Computed values

Q: What does r²SCAN give for the neutral point defect Si_Au in orthorhombic LaYAuSi₃ (Fmmm) (simulation box of 24 atoms)?
A: The mean outward relaxation of the nearest neighbours around the defect is -0.032 angstrom and the maximum host-atom displacement is 0.103 angstrom.

Task: estimate the r²SCAN result for rhombohedral Ga₅N₂PAs₂ (R3m).
Answer: lowest Γ-point phonon frequency excluding acoustic modes (imaginary reported as negative) 49.89 cm^-1

Q: What does PBEsol give for orthorhombic Ir₆Zn₅Ge (Cmmm)?
A: The volume is 13.4 Å^3/atom.

Task: estimate the PET-OMat-S (machine-learned potential) result for a (0 1 0) slab of orthorhombic Mg₂NiGa₃ (Cmcm) (slab thickness = 8.5 Å).
Answer: surface energy γ 0.95 J/m2

Q: What does r²SCAN+rVV10 give for Sb substituting for As (site 1 of 2) in In6GaP5As2 (Cm) (1 in 6)?
A: The substitution energy is 0.70 eV.

Task: estimate the HISS result for a (0 1 0) slab of monoclinic GaAlS₂Se (Cm) (slab thickness = 7.5 Å).
Answer: ionization energy 7.04 eV

Task: estimate the r²SCAN result for a (0 0 1) slab of triclinic Ni₂SeTe₂ (P1̄) (slab thickness = 9.9 Å).
Answer: work function Φ 4.78 eV

Task: estimate the rSCAN result for a (101̄1) slab of trigonal CaBe₂P₂ (P3̄m1) (slab thickness = 8.7 Å).
Answer: calculated band gap 1.37 eV

Q: What does r²SCAN give for the point defect Hf_Ca in tetragonal CaCuPtGe₂ (I4̄m2) (1 in every 5 substituted)?
A: The average DOS within approximately ±0.4 eV of the Fermi level is 0.405 states/eV per atom.

Q: What does PBEsol give for monoclinic Ba₂Cu₂O₃ (C2/m)?
A: The elastic-constant Debye temperature TD is 226.8 K.

Task: estimate the r²SCAN result for trigonal ordered MgSe₀.₅Te₀.₅ (P3m1).
Answer: volume 29.9 Å^3/atom

Task: estimate the r²SCAN+D3(BJ)-ATM result for monoclinic CaSb₃ (C2/m).
Answer: average DOS within approximately ±0.4 eV of the Fermi level 0.175 states/eV per atom

Task: estimate the PET-OMat-S (machine-learned potential) result for tetragonal GdCuGa₃ (I4mm).
Answer: volume 18.4 Å^3/atom
In experiments on GdCuGa3 (I4mm), the volume is 17.87 Å³/atom (293 K, diffraction).

Q: What does PET-OMat-S (machine-learned potential) give for a neutral Cd-on-Te antisite (next to 4 Cd) in Cd3ZnS2Te2 (P3m1) (32-atom cell, from the pure elements)?
A: The E_form is 2.36 eV.

Q: What does PBEsol give for monoclinic Ag₂PdF₄ (P2₁/c) (remark: doubtful)?
A: The me* is 1.57 m_e.

Q: What does EAM (force field) give for monoclinic FePt₂Ni₈ (C2/m)?
A: The G_VRH is 68.13 GPa, the Hill-averaged Young's modulus is 182.3 GPa, the Poisson's ratio (Hill) is 0.338, the longitudinal acoustic velocity (polycrystalline average) is 4.775 km s⁻¹, the transverse sound velocity vt of the polycrystalline aggregate is 2.364 km s⁻¹ and the elastic-constant Debye temperature TD is 351.6 K.

Q: What does TM give for Hf substituting for Ti in MgTiCu4In2 (P4/mmm) (1 in 4) (remark: doubtful: it includes the strain energy of another functional's geometry)?
A: The substitution energy is -0.12 eV.

Task: estimate the HSE06 result for the (010) surface of HCdOF (Pmn21) (11.0 Å film).
Answer: electron affinity 4.06 eV

Task: estimate the MS0 result for a (101̄0) slab of trigonal MgCd₂Se₃ (P3̄m1) (slab thickness = 10.3 Å) (remark: doubtful: this method may have relaxed the cell to another structure than the given one).
Answer: ionization energy 5.15 eV

Task: estimate the rev-vdW-DF2 result for orthorhombic ordered Cd₀.₅Hg₀.₅O (Pmmn).
Answer: optical reflectivity at a wavelength of 589 nm 29.81 %, refractive index at 589 nm 2.855, Im(ñ) at 589 nm 1.187, refractive index at 193 nm 1.431 and Im(ñ) at 193 nm 1.215

Q: What does HSE06 give for Pb substituting for In in In2HfSiO7 (Cm) (1 in 6)?
A: The calculated max. energy gap near EF is 1.981 eV, the calculated occupied-unoccupied gap is 1.137 eV, the net magnetic moment of the simulation cell (spin only) is 1 μB and the largest atomic spin magnetic moment is 0.256 μB.

Q: What does r²SCAN give for Pd substituting for Nb in Mg3Nb6O11 (P-3m1) (1 in 12)?
A: The substitution energy is 3.84 eV.

Task: estimate the HSE06 result for a slab cut parallel to the (110) plane of K₂CuO₂ (≈11-Å-thick layer with the outermost Cu substituted by Ni, indices in the ordered crystal's lattice basis).
Answer: magnetic moment per atom 0.30 μ_B/atom

Q: What does r²SCAN+SOC give for the point defect Cd_Au in rhombohedral Y₄AuCu₂Zn (R3̄m) (1 in every 4 substituted) (remark: doubtful: it includes the strain energy of another functional's geometry)?
A: The substitution energy is 1.37 eV.

Q: What does PET-OMAD-S (machine-learned potential) give for the point defect Sn_Zr (next to 2 C and 4 N) in tetragonal HfZrCN (P4mm) (1 in every 12 substituted)?
A: The substitution energy is 5.79 eV.

Task: estimate the PBEsol result for the point defect Mn_Ni in tetragonal Fe₂NiZnN (P4/mmm) (dopant: Mn, 16.7%).
Answer: average DOS within approximately ±0.4 eV of the Fermi level 0.869 states/eV per atom, spin polarization near EF -20.59 %, net magnetic moment of the simulation cell (spin only) 21.08 μB and largest atomic spin magnetic moment 1.696 μB

Task: estimate the MACE-MPA-0 (machine-learned potential) result for the neutral point defect Vac_Ca in hexagonal Na₃Ca₃InP₄ (P6₃mc) (44-atom cell, chemical potentials of the pure elements).
Answer: E_form 2.77 eV

Q: What does HSE12s give for Rb3O4F (I4/mmm)?
A: The calculated band gap is 0.00 eV.

Task: estimate the MACE-MPA-0 (machine-learned potential) result for the neutral point defect Oᵢ in monoclinic Y₃Zn₁₁ (C2/m) (28-atom supercell, Y-rich conditions).
Answer: E_form -3.43 eV

Task: estimate the rVV10 result for a two-dimensional crystal of monoclinic TaSnSSe₃ (Pm) (1L nanosheet) (remark: doubtful).
Answer: work function Φ 5.39 eV

Task: estimate the LDA result for a neutral Hf vacancy (site 1 of 3) in Hf3Zr4CN6 (P1) (28-atom cell).
Answer: average DOS within approximately ±0.4 eV of the Fermi level 0.254 states/eV per atom

Task: estimate the PBEsol result for the point defect Zn_Al (site 1 of 2) in monoclinic ordered In₀.₄Al₀.₆N (C2) (1 in every 9 substituted).
Answer: net magnetic moment of the simulation cell (spin only) 1 μB and largest atomic spin magnetic moment 0.156 μB